When HfSiO4 (P2) (-2.25% uniaxial strain along [010], other dimensions held) is calculated with DFT (PBEsol) (remark: doubtful), the hole effective mass (harmonic mean over directions) is 2.574 mₑ.
We ran r2SCAN meta-GGA on fcc nickel and found that its N(E) within ~0.2 eV of E_F is 1.216 states/eV per atom, its mean Fermi velocity ⟨v_F⟩ is 3.584 10⁵ m/s, its spin polarisation of the electronic states near the Fermi level is -76.88 % and its highest spin moment of any atom is 0.836 Bohr magnetons. When it is measured, the ordered moment is 0.6 μB (for Ni, reduced to saturation at 0 K).
We ran DFT (PBEsol) on rutile hafnium oxide (P42/mnm, No. 136) and found that its lowest zone-center optical phonon frequency (negative if imaginary) is 96.33 cm⁻¹, its average high-frequency dielectric constant is 4.724, its polarization-averaged long-wavelength refractive index is 2.173 and its optical anisotropy Δn (n_e − n_o) is 0.134. Experiment gives HfO2 (phase not stated) an electronic permittivity of 4 (from refractive index squared) and a refractive index of 1.95 (infrared).
We ran DFT (PBEsol) on BiFeSrBaO6 (F-43m, No. 216) (at 6 GPa) (remark: not the ground state) and found that its cell volume per atom is 13.1 Å³ per atom.
We ran DFT (PBEsol) on MoTaC2 (Pmm2, No. 25) and found that its ρ_calc is 11.63 g/cm3, its ⟨d_NN⟩ is 2.202 angstrom, its unit-cell parameter a is 2.840 angstrom, its lattice constant b is 2.961 angstrom, its c is 5.111 angstrom and its avg. NN distance at the Ta site (6 neighbors) is 2.240 angstrom.
When Ga3Ag (P63/mmc, No. 194) is calculated with DFT (PBEsol) (remark: doubtful), the N(E) within ~0.2 eV of E_F is 0.348 states/eV per atom.
We ran mBJ on Ni3ZnO4 (R-3m, No. 166) (-2% biaxial strain in the (0001) plane) and found that its highest spin moment of any atom is 1.718 Bohr magnetons.
We ran revPBE on strontium orthoplumbate (I4/mmm, No. 139) (at 4 GPa) and found that its theoretical direct gap E_g,dir is 1.932 eV. In experiments on Sr2PbO4 (orthorhombic Pbam) at ambient pressure, the band gap is 1.75 eV (powder, 300 K, UV-Vis diffuse reflectance).